At the GGA-PBEsol level, hexagonal LaCdGa (P6_3/mmc) shows a compression modulus of 61 GPa. According to r²SCAN, orthorhombic ordered PbS0.2Te0.4Se0.4 (Imm2) has a cell volume per atom of 31 Å3/atom. At the MACE-MPA-0 (machine-learned potential) level, hexagonal TiRh3 (P6_3/mmc) shows a cell volume per atom of 14 Å3/atom. In experiments on TiRh3 (Pm-3m), the volume is 13.96 Å³/atom (diffraction). At the PET-OMat-S (machine-learned potential) level, tetragonal Fe2NiZnN (P4/mmm) shows an elastic stiffness c44 of 63.95 GPa, a Poisson's ratio (Voigt–Reuss–Hill average) of 0.293, a polycrystalline longitudinal elastic wave velocity vl of 5.751 km s⁻¹, a shear sound speed (polycrystalline) of 3.112 km s⁻¹ and a Debye temperature from elastic constants of 466.6 K. At the HSE06 level, Sr3ZnBi2O9 (P-3m1) (remark: doubtful) shows a calculated minimum direct band gap of 0.623 eV. According to r2SCAN+D3(BJ), Sb4S3Se2Te (P3m1) (-0.75% uniaxial strain along [1-100]) has a strain-induced change in total energy of 0.350 meV per atom and a σ (uniaxial, tension positive) of -0.531 GPa. According to GGA-PBEsol, trigonal Li14Mn2O9 (P-3) (under biaxial strain of +1% in the (0001) plane) has a largest on-site spin moment of 3.792 μ_B, a strain-induced change in total energy of 0.802 meV per atom and an average in-plane normal stress (+ tensile, − compressive) of 1.379 GPa. At the LDA level, tetragonal ordered HgS0.5Te0.5 (I-42d) shows a Debye temperature from elastic constants of 149.1 K. At the r2SCAN+D3(BJ) level, triclinic C6H6N4O2 (P-1) (+2% biaxial strain in (100), no Poisson relaxation) (remark: doubtful) shows a hole conductivity effective mass (directional harmonic mean) of 5.047 m_0. According to PET-MAD-S 1.6+D3(BJ) (machine-learned potential), hexagonal ordered Rb0.5Cs0.5ScS2 (P-6m2) has a cell volume per atom of 25 Å3/atom. At the optB88-vdW level, infinite-layer SrCuO2 (P4/mmm) shows an average DOS within approximately ±0.2 eV of the Fermi level of 0.186 states/eV per atom, a mean Fermi speed of 6.559 10⁵ m/s, a Voigt–Reuss–Hill shear modulus of 68.00 GPa, a Young's modulus (Voigt–Reuss–Hill average) of 169.9 GPa, an elastic stiffness c11 of 241.3 GPa and an elastic stiffness c12 of 116.9 GPa. At the GGA-PBEsol level, ScB6As7 (R3) shows a calculated VBM–CBM gap of 0.9 eV. According to HSE06+BSE, cubic ordered Sr0.5Ca0.5Y2O4 (F-43m) (-2.4% biaxial strain in (001), no Poisson relaxation) has a n(589 nm) with excitonic effects of 1.985. At the r²SCAN level, SrSbAsO6 (P-31m) (remark: doubtful) shows a hole conductivity effective mass (directional harmonic mean) of 4.365 m_0. According to LDA, tetragonal ordered TaMn2Ge0.5Si0.5 (P4/mmm) (lattice fixed to that of V2Mn4GeSi) has an average DOS within approximately ±0.2 eV of the Fermi level of 0.795 states/eV per atom. According to PBEsol+SOC, tetragonal CoPtNiGa (P4/nmm) has a magnetization M of 0.4 Bohr magnetons per atom. At the optB86b-vdW+SOC level, trigonal V3S5Se (P3m1) shows a magnetization M of 0.3 Bohr magnetons per atom. According to r²SCAN, MoCo5Si4 (P4/mmm) (on the lattice of MoRu5Si4) has an average DOS within approximately ±0.2 eV of the Fermi level of 0.343 states/eV per atom, a spin polarisation of the electronic states near the Fermi level of 19.81 % and a largest on-site spin moment of 1.118 μ_B. At the HSE06 level, tetragonal K2HgTiSe4 (I-42m) shows a cell volume per atom of 28 Å3/atom. At the r²SCAN level, monoclinic BaPt2BiSb (P2_1/m) (lattice fixed to that of BaAu2BiSb) shows an average nearest-neighbor distance of 2.909 Å and a mean first-shell distance at the Pt site of 2.908 Å. At the AM05 level, orthorhombic CoNiSi2 (Pmn2_1) (sheared by +5.4% between the [010] and [001] axes) shows an average DOS within approximately ±0.4 eV of the Fermi level of 0.429 states/eV per atom. According to SevenNet-l3i5 (machine-learned potential), rhombohedral Ni3PtCu3 (R3m) has a compression modulus of 173 GPa. According to GGA-PBEsol, trigonal LiAg2TlSe2 (P-3m1) has a lowest optical phonon frequency at Γ (imaginary shown as negative) of 25.05 1/cm. According to PET-OMat-S (machine-learned potential), rock salt ScN has a cell volume per atom of 12 Å3/atom. In the lab, it shows a volume of 11.46 Å³/atom (diffraction). According to GGA-PBEsol, Pt5CoAl4 (P4/mmm) has a calculated VBM–CBM gap of 0.0 eV. At the GGA-PBEsol level, Ti2Cr3 (I4/mmm) shows an average DOS within approximately ±0.2 eV of the Fermi level of 1.469 states/eV per atom. At the r²SCAN level, orthorhombic PdSn shows a cell volume per atom of 20 Å3/atom. Measurements on it find a volume of 18.74 Å³/atom (diffraction). According to r2SCANh, trigonal In2AlP2As (P3m1) (under biaxial strain of -1.6% in the (0001) plane) has a calculated VBM–CBM gap of 1.6 eV. According to MACE-MPA-0 (machine-learned potential), orthorhombic RePd4Ag (Pmmm) has a compression modulus of 169 GPa. At the HSE06 level, orthorhombic CuInSe2 (Ima2) (C2 ordered phase) (remark: doubtful: it includes the strain energy of another functional's geometry) shows an energy relative to the P-4m2 ordering of 32.31 meV per atom. At the WC level, tetragonal ZrNbPt2Pd4 (P4/mmm) shows an average DOS within approximately ±0.2 eV of the Fermi level of 0.923 states/eV per atom. According to EAM (force field), orthorhombic NiAgCu6 (Pmm2) (under biaxial strain of +1% in the (010) plane) has a strain-induced change in total energy of 1.658 meV per atom and an average in-plane normal stress (+ tensile, − compressive) of 1.970 GPa.